{"compound": "Be2PdZnAl2", "space_group": "Pm", "method": "PBEsol", "calculated band gap [eV]": 0.00}
{"compound": "CO₂", "space_group": "P6₄22", "method": "HSE06@PBE", "calculated band gap [eV]": 8.64}
{"compound": "Cu2GaAlO4", "space_group": "P-3m1", "system": "-0.5% uniaxial strain along [11-20]", "method": "LDA", "calculated band gap [eV]": 1.39, "lab value": "unstrained CuAl0.5Ga0.5O2 (alloy, R-3m): band gap 2.84 eV (optical absorption)"}
{"compound": "MoRu", "space_group": "P6̄m2", "system": "-1.2% (0001) biaxial strain", "method": "PBE", "calculated band gap [eV]": 0.00, "lab value": "unstrained Mo0.5Ru0.5 (alloy): band gap 0 eV (a metal, no gap)"}
{"compound": "rocksalt InN", "space_group": "Fm3̄m", "system": "-0.8% uniaxial deformation along [001]", "method": "PBE", "calculated band gap [eV]": 0.00, "lab value": "unstrained InN (P63mc): band gap 0.69 eV"}
{"compound": "wurtzite ZnSe", "space_group": "P6₃mc", "method": "r2SCAN+D3(BJ)", "calculated band gap [eV]": 1.99, "lab value": "band gap 2.83 eV (wurtzite, 300 K)"}
{"compound": "VHfSi₂", "space_group": "Pmmm", "method": "LDA", "calculated band gap [eV]": 0.00}
{"compound": "CaCNP", "space_group": "R3m", "method": "HSEsol", "calculated band gap [eV]": 2.18}
{"compound": "ScN", "space_group": "P6₃mc", "system": "keeping the GaN lattice", "method": "PBE0", "calculated band gap [eV]": 4.88, "lab value": "unstrained ScN (Fm-3m): band gap 0.9 eV"}
{"compound": "TlBiSe2", "space_group": "R-3m", "method": "GW (G0W0 from PBE)", "calculated band gap [eV]": 0.52}
{"compound": "SiS₂", "space_group": "P2₁/c", "method": "GW (G0W0 from PBE)", "calculated band gap [eV]": 4.33}
{"compound": "ordered AlP₀.₇₅Sb₀.₂₅", "space_group": "Cm", "method": "PBEsol", "calculated band gap [eV]": 0.61}
{"compound": "TiNb₅N₆", "space_group": "R32", "method": "PBEsol", "calculated band gap [eV]": 0.00}
{"compound": "B₂NP", "space_group": "R3m", "system": "+1.5% (0001) biaxial strain", "method": "GW (G0W0 from PBE)", "calculated band gap [eV]": 1.48}
{"compound": "t-ZrO₂", "system": "under +3.38% shear between [110] and [001]", "method": "GW (G0W0 from LDA)", "calculated band gap [eV]": 5.76, "lab value": "unstrained ZrO2 (tetragonal, P42/nmc): band gap 5.8 eV"}
{"compound": "PbGeO₂", "space_group": "Cmc2₁", "method": "HSE06@PBE", "calculated band gap [eV]": 2.36}
{"compound": "MgSnP₂", "space_group": "Ima2", "method": "LAK", "calculated band gap [eV]": 0.55}
{"compound": "ordered Zr₀.₅Ti₀.₅N", "space_group": "P6̄m2", "system": "initial structure: P6̄m2", "method": "PBEsol", "calculated band gap [eV]": 0.00}
{"compound": "TiGeO₄", "space_group": "P2₁/c", "method": "HSEsol", "calculated band gap [eV]": 3.03}
{"compound": "Mo", "space_group": "P6/mmm", "method": "PBEsol", "calculated band gap [eV]": 0.00, "lab value": "Mo (phase not stated): band gap 0 eV (a metal, no gap)"}
{"compound": "Li2VNbO6", "space_group": "Amm2", "method": "AM05", "calculated band gap [eV]": 2.23}
{"compound": "SrRuO3", "space_group": "P4/mmm", "method": "LDA", "calculated band gap [eV]": 0.00, "lab value": "SrRuO3 (phase not stated): band gap 0 eV (metallic, no gap)"}
{"compound": "AlB2-type NbB2", "space_group": "P6/mmm", "method": "revPBE", "calculated band gap [eV]": 0.00, "lab value": "band gap 0 eV (a metal, no gap)"}
{"compound": "ZrGeSi₂O₈", "space_group": "C2", "system": "-4.5% (100) biaxial strain", "method": "PBEsol", "calculated band gap [eV]": 4.41}
{"compound": "SnSi3CGe3", "space_group": "Cm", "method": "HSE06", "calculated band gap [eV]": 0.68}
{"compound": "GeBeSeTe", "space_group": "P6̄m2", "method": "rev-vdW-DF2", "calculated band gap [eV]": 0.00}
{"compound": "SrMg₂As₂", "space_group": "P3̄m1", "method": "PBE+D3(BJ)", "calculated band gap [eV]": 1.34}
{"compound": "TiTa₂Nb₃N₆", "space_group": "P3m1", "system": "-0.8% (0001) biaxial strain", "method": "r²SCAN", "calculated band gap [eV]": 0.00}
{"compound": "NbWCN", "space_group": "P3m1", "system": "+0.75% (0001) biaxial strain", "method": "LDA", "calculated band gap [eV]": 0.00}
{"compound": "GeO₂", "space_group": "C2/c", "system": "+1% biaxial strain parallel to (001), zero out-of-plane strain", "method": "HSE06@PBE", "calculated band gap [eV]": 5.44, "lab value": "unstrained GeO2 (rutile, P42/mnm): band gap 4.68 eV"}
{"compound": "Zr₂SiGeO₈", "space_group": "Pmmm", "system": "-0.5% (010) biaxial strain", "method": "HSE06@PBE", "calculated band gap [eV]": 3.39}
{"compound": "Y₂Ni₈GaAl", "space_group": "Cmmm", "system": "+1% (010) biaxial strain", "method": "r²SCAN", "calculated band gap [eV]": 0.00}